How well do first-principles methods describe C5H5BrCuN3O2 (P21/c)?

Volume. Calculations give 11.01 Å³/atom with r2SCAN+rVV10. Measurements give 11.58 Å³/atom (100 K, diffraction).